First-principles data

DFT-r2SCAN predicts that Rh7CuGe8 in Cm has a shear modulus of elasticity of 75 GPa and a modulus of elasticity of 197 GPa. DFT-r2SCAN predicts that tetragonal Pd₂YSb in I4/mmm, No. 139 has a cell volume per atom of 19.4 A^3/atom. DFT-r2SCAN gives triclinic Ir₅Cs₂O₁₀ in P-1, No. 2 a cell volume per atom of 17.2 A^3/atom. DFT-r2SCAN gives interstitial H in Sm5Pt2Bi in I4/mcm (remark: 4f moments left out) an interstitial hydrogen binding energy of 1.08 eV, a relaxation volume Ω_rel of an interstitial hydrogen atom of 2.4 Å³ and a M_tot(host cell + one H atom) − M_tot(host cell) of 0.00 Bohr magnetons. r²SCAN+rVV10 gives the triclinic Bi₁₆O₇SF₃₂ (010) surface in P1, No. 1 a surface energy γ of 0.46 J/m². DFT-r2SCAN gives tetragonal ZnH₂ in I-42d, No. 122 an ε_elec from r2SCAN of 3.79. r²SCAN+rVV10 predicts that orthorhombic ordered MoTe₁.₅Se₀.₅ in Cmce, No. 64 has a formation energy from the elements of -0.41 eV atom⁻¹. DD-r²SCANH with spin-orbit coupling predicts that tetragonal ordered Cd₀.₈Zn₀.₂Te in I-4, No. 82 has a calculated energy band gap of 1.69 eV. Experimentally, Cd0.8Zn0.2Te (alloy, F-43m) has a band gap of 1.57 eV (300 K, optical transmission cut-on). DFT-r2SCAN gives the orthorhombic Be₃ZnSe₄ (100) surface in Pmn2₁, No. 31 a surface energy γ of 0.45 J/m². a learned potential, on slabs that it relaxed and DFT didn't gives monoclinic PtNiBa₂O₆ in P2₁/m, No. 11 a mean surface energy γ of the equilibrium morphology (slabs relaxed by ML force field, not by DFT) of 0.91 J/m², a Wulff area fraction of the main facet family from slabs relaxed with a machine-learning potential but not with DFT of 45 %, a Wulff shape flatness (MLIP-relaxed slabs, no DFT relaxation) of 1, an elongation of the Wulff polyhedron based on surface slabs relaxed by a machine-learned force field instead of DFT of 2.32 and a sphericity Ψ of the Wulff construction from slabs optimized with a machine-learned interatomic potential and not with DFT of 0.85. DFT-PBEsol gives tetragonal GaBa₃Te₄Br in I4/mcm, No. 140 a bulk modulus B_0 of 32 GPa. r²SCAN+rVV10 gives orthorhombic CuThCsPo₃ in Cmcm, No. 63 a shear modulus of elasticity of 13 GPa and a modulus of elasticity of 33 GPa. HSE06+D3 predicts that rhombohedral DyTlSe₂ in R-3m, No. 166 has a crystallographic density D_x of 7.96 g/cm^3 and a decomposition energy (negative if stable) of -38 meV/atom. When DyTlSe2 (R-3m) is measured, the density is 7.44 g/cm³ (α-NaFeO2 type, X-ray). DFT-r2SCAN predicts that hexagonal AcI₃ in P6₃/m, No. 176 has a formation energy from the elements of -1.85 eV atom⁻¹. DFT-r2SCAN predicts that rhombohedral Hf₂YBaN₄ in R-3m, No. 166 has a specific surface energy of the easiest face in its most favourable termination of 0.76 J/m² and a Φ (lowest-energy face, lowest-energy termination) of 2.81 eV. DFT-HSE06 gives Mg3ZnTeSe3 in P3m1 a calculated direct gap E_g^dir of 2.51 eV and a calculated band-gap energy (incl. SOC) of 2.21 eV. DFT-r2SCAN predicts that the (110) surface of LaZnSbO in P4/nmm has an E_ad (intact H₂, r2SCAN) of -0.10 eV. r²SCAN+rVV10 predicts that monoclinic BiAsS₄ in P2₁, No. 4 has a magnetic moment of 0.00 μB/atom. DFT-r2SCAN gives the monoclinic Na₃BN₂ (001) surface in P2₁/c, No. 14 a surface energy γ of 0.56 J/m². r²SCAN+rVV10 predicts that tetragonal TlNaF₄ in I4₁/amd, No. 141 has a formation energy from the elements of -2.42 eV atom⁻¹. r²SCAN+rVV10 predicts that trigonal PrIF₂ in P-3m1, No. 164 has a cell volume per atom of 23.8 A^3/atom. G₀W₀@r²SCAN predicts that MoPt2-type Ni₂V (start: r²SCAN) has a G_0W_0(r²SCAN) QP spectral weight Z at the Fermi energy of 0.63, a Fermi-level band narrowing in r2SCAN-based single-shot GW of 21 % and an occupied quasiparticle bandwidth from one-shot GW on r2SCAN of 9.32 eV. r²SCAN+rVV10 predicts that orthorhombic BeCdTe₂ in Pca2₁, No. 29 has a bulk modulus B_0 of 51 GPa. DFT-r2SCAN gives Y2FeIr5B2 in P4/mbm a crystallographic density D_x of 14.15 g/cm^3, a decomposition energy (negative if stable) of 53 meV/atom, a cohesive energy of 6.78 eV atom⁻¹ and a DOS(E_F) of 0.29 per eV per atom.